Calculated properties

Compound & Symmetry & Case & Method & Remark & Result & expt. \\
\hline
orthorhombic PdV & Pnma & (100) surface, 4.6 Å film & GGA-PBEsol & - & specific surface energy 1.98 J m⁻² & - \\
tetragonal Au2NiSc3 & P4/mmm & - & r2SCAN+rVV10 & - & DOS near EF (about ±0.4 eV) 0.694 states/eV per atom & - \\
tetragonal PtIr3 & P4/mmm & - & PET-MAD-S 1.6 (machine-learned potential) & - & atomic volume 14.5 Å3/atom & - \\
trigonal TiZr2Se6 & P-31m & - & vdW-DF3-opt2 & - & ΔHf -1.28 eV per atom & - \\
Ba2Pt8As & Cm & La substituting for Ba, 1 in 6 & r²SCAN & - & ΔE_sub -1.54 eV & - \\
cubic silver tetracyanoborate (AgBC4N4) & P-43m & Ga substituting for N, 1 in 16 & HISS & - & computed largest eigenvalue gap in the neighborhood of the Fermi level 3.493 eV; computed electronic gap between occupied and empty levels 3.493 eV; net spin magnetization integrated over the cell 2 μ_B; maximum spin magnetic moment on a single atom 0.810 μ_B & - \\
hexagonal Ga4Mg6Ba & P-6m2 & neutral vacancy on the Mg sublattice (11-fold site), 33-atom cell & GGA-PBEsol & - & DOS near EF (about ±0.4 eV) 0.353 states/eV per atom & - \\
monoclinic PtSn2VS8 & Cm & freestanding sheet, 2 layers & LDA & doubtful & electron affinity χ 5.97 eV & - \\
Pd4CuIn & C2/m & - & HSE & - & DOS near EF (about ±0.2 eV) 0.280 states/eV per atom & - \\
ScTe & P63/mmc & Br substituting for Te (site 2 of 2), 1 in 16 & r2SCAN+D3(BJ) & - & ΔE_sub 0.76 eV & - \\
tetragonal Hg5SeTe4 & I-4 & Au substituting for Hg (next to 4 Te), 1 in 15 & N12 & - & ΔE_sub 0.66 eV & - \\
YLuO3 & R3c & - & DD-r2SCANH & - & computed largest eigenvalue gap in the neighborhood of the Fermi level 7.143 eV; computed electronic gap between occupied and empty levels 7.143 eV & - \\
trigonal In3Gd2Yb & P-3m1 & - & GGA-PBEsol & - & crystallographic density Dx 8.830 g/cc; avg. NN distance rNN 3.226 Å; a 5.280 Å; c-axis lattice parameter 6.481 Å; average nearest-neighbor distance around Yb (CN = 8) 3.238 Å; average nearest-neighbor distance around Gd (CN = 8) 3.235 Å & - \\
tetragonal In5NiMg & P4/mmm & Ag substituting for Mg, 1 in 4 & WC & - & ΔE_sub 0.56 eV & - \\
SnSiO4 & F-43m & - & LAK & doubtful & hole conductivity effective mass (directional harmonic mean) 2.527 m_0 & - \\
monoclinic copper indium selenide (CuInSe2) & C2 & - & optB88-vdW & - & atomic volume 24.5 Å3/atom & CuInSe2 (I-42d): volume 24.24 Å³/atom (diffraction) \\
triclinic Ti2Cs2TeSe3 & P1 & - & HSE & - & crystallographic density Dx 3.915 g/cc; avg. NN distance rNN 2.816 Å; a 6.170 Å; length of lattice vector b 7.795 Å; c-axis lattice parameter 7.804 Å; average nearest-neighbor distance around Te (CN = 2) 2.670 Å & - \\
tetragonal Fe2SSe & P4mm & - & r²SCAN & doubtful & DOS near EF (about ±0.4 eV) 0.626 states/eV per atom & - \\
hexagonal lanthanum aluminum germanide (LaAlGe) & P63/mmc & Hf substituting for La (site 1 of 2), 1 in 12 & optB88-vdW & - & ΔE_sub 2.01 eV & - \\
YSc2ZrSb2 & I4mm & (100) surface, 6.2 Å film & GGA-PBEsol & - & computed bandgap energy 0.00 eV & - \\
tetragonal Be2SrN2 & I4/mcm & (101) surface, 8.9 Å film & SG4 & - & computed bandgap energy 1.70 eV & - \\
hexagonal AlSr & P63/mmc & - & OFR2 & - & DOS near EF (about ±0.2 eV) 0.578 states/eV per atom & - \\
NbRu2Al & Fm-3m & Si substituting for Al, 1 in 8 & r²SCAN & - & a 6.142 Å; average bond length at the dopant site (8 nearest neighbors) 2.636 Å; volumetric strain based on volume per atom -0.600 % & - \\
cubic InTi3 & Pm-3m & neutral Ti on the In site, 32-atom cell, In-rich & r2SCAN+SOC & doubtful: it includes the strain energy of another functional's geometry & formation energy E_f 1.14 eV & - \\
tetragonal Fe4YAs2 & P42/mnm & (100) surface, 10.7 Å film & HSE & - & magnetization M 1.52 μ_B/atom & - \\
neodymium monotelluride (NdTe) & - & (001) thin film, about 10 Å thick, with Y for the outermost Nd & PBEsol+SOC & - & magnetization M 0.62 μ_B/atom & - \\
orthorhombic Cu2PtY3CdMg2 & Amm2 & - & GGA-PBEsol & - & optical reflectivity at a wavelength of 589 nm 63.33 %; index of refraction n for 589 nm light 1.990; optical extinction coefficient at a wavelength of 589 nm 3.573; index of refraction n for 193 nm light 1.015; optical extinction coefficient at a wavelength of 193 nm 1.846 & - \\
monoclinic ZnHgPbS3 & C2 & - & PET-OMAD-S+D3(BJ) (machine-learned potential) & - & shear modulus (VRH average) 21.76 GPa; Hill Young's modulus EH 57.07 GPa; maximum zone-centre phonon frequency ω_max of the modelled cell 310.1 1/cm; Voigt-Reuss-Hill Poisson ratio ν_VRH 0.311; polycrystalline longitudinal elastic wave velocity vl 3.257 km s⁻¹; shear sound speed (polycrystalline) 1.704 km s⁻¹ & - \\
Te2SeO7 & - & vanadium substituting for Te in a sheet, 1 in 8 & HISS & doubtful & valence band maximum below the vacuum level 9.68 eV & - \\
rhombohedral PtNb7 & R-3m & Au substituting for Pt, 1 in 4 & GGA-PBEsol & - & DOS near EF (about ±0.4 eV) 0.829 states/eV per atom & - \\
tetragonal CuUAs2 & P4/nmm & Li substituting for Cu, 1 in 8 & HSE & - & DOS near EF (about ±0.4 eV) 0.331 states/eV per atom; spin polarization P close to the Fermi level 50.37 %; net spin magnetization integrated over the cell 18.18 μ_B; maximum spin magnetic moment on a single atom 2.124 μ_B & - \\
delafossite copper aluminum dioxide & R-3m & Sc substituting for Cu, 1 in 16 & MACE-MPA-0 (machine-learned potential) & - & ΔE_sub -2.27 eV & - \\